First-principles data

Task: estimate the r2SCAN result for orthorhombic perovskite lanthanum gallium oxide.
Answer: a 5.507 angstrom, b 7.794 angstrom and c-axis length 5.532 angstrom
In experiments on LaGaO3 (Pnma), a = 3.875 Å (perovskite, on the paper's own axes).

Q: What does revPBE give for sulvanite copper niobium sulfide?
A: The a is 5.615 angstrom.
Experiment gives it a = 5.5 Å (294 K, diffraction).

Task: estimate the r2SCAN result for cuprostibite (dicopper antimonide).
Answer: a 3.999 angstrom and c-axis length 6.057 angstrom
Experiment gives it a = 4, c = 6.092 Å (tetragonal).

Q: What does AM05 give for Tl2SeO4 (space group Pnma) (remark: it relaxed far from the starting structure)?
A: The a is 8.045 angstrom, the b is 5.871 angstrom and the c-axis length is 11.697 angstrom.
When it is measured, a = 7.927, b = 6.086, c = 10.934 Å (291 K, diffraction, on the paper's own axes).

Task: estimate the r²SCAN+rVV10 result for orthorhombic PrPt (space group Pnma).
Answer: a 7.391 angstrom, b 4.583 angstrom and c-axis length 5.729 angstrom

Task: estimate the AM05 result for orthorhombic C2LuNi (space group Amm2).
Answer: a 3.421 angstrom, b 4.456 angstrom and c-axis length 5.877 angstrom
As measured, it has a = 3.451, b = 4.479, c = 5.986 Å (single crystal, 298 K, single-crystal XRD, on the paper's own axes).

Q: What does LDA give for monoclinic Ba3Se9Ta2 (space group P2_1/c)?
A: The a is 7.157 angstrom, the b is 12.136 angstrom, the c-axis length is 17.234 angstrom and the β angle is 97.48 °.
In the lab, Ba3Se9Ta2 (P21/c) shows a = 7.358, b = 12.374, c = 17.593 Å (monoclinic Ba3TM2Se9 type, 273 K, single-crystal XRD, on the paper's own axes).

Task: estimate the B3LYP result for CdSb-type zinc monoantimonide.
Answer: a 6.406 angstrom, b 7.892 angstrom and c-axis length 8.327 angstrom
Measurements on it find a = 6.205, b = 7.746, c = 8.103 Å (orthorhombic ZnSb, 300 K, powder XRD, on the paper's own axes).

Q: What does vdW-DF2 give for Heusler MnRu2Si (space group Fm-3m)?
A: The a is 6.040 angstrom.
In the lab, it shows a = 5.887 Å (powder).

Q: What does AM05 give for cubic GeRu2V (space group Fm-3m)?
A: The a is 5.942 angstrom.

Task: estimate the optB86b-vdW result for wurtzite-stannite Cu2MgS4Si.
Answer: a 7.560 angstrom, b 6.412 angstrom and c-axis length 6.188 angstrom
Experimentally, Cu2MgS4Si (Pmn21) has a = 7.563, b = 6.448, c = 6.179 Å (single crystal, single-crystal X-ray diffraction, on the paper's own axes).

Task: estimate the r²SCAN0 result for cubic niobium iron antimonide (space group F-43m).
Answer: a 6.017 angstrom
Experiment gives it a = 5.949 Å (polycrystal, 95.1% dense, X-ray diffraction).

Task: estimate the r²SCAN+D3 result for rhombohedral AgAsSe2 (space group R-3m).
Answer: a 3.870 angstrom and c-axis length 19.437 angstrom
When it is measured, a = 3.915, c = 20.376 Å (diffraction).

Q: What does BLYP give for RbCoF3 (space group Pm-3m)?
A: The a is 4.220 angstrom.
In the lab, it shows a = 4.127 Å.

Task: estimate the rVV10 result for triclinic strontium lithium aluminum nitride (space group P-1).
Answer: a 5.897 angstrom, b 7.543 angstrom, c-axis length 10.009 angstrom, unit cell angle ∠(b, c) 83.73 °, β angle 76.88 ° and angle between the a and b axes 79.62 °

Q: What does revPBE give for Heusler Co2FeGe (space group Fm-3m)?
A: The a is 5.778 angstrom.
When it is measured, a = 5.743 Å.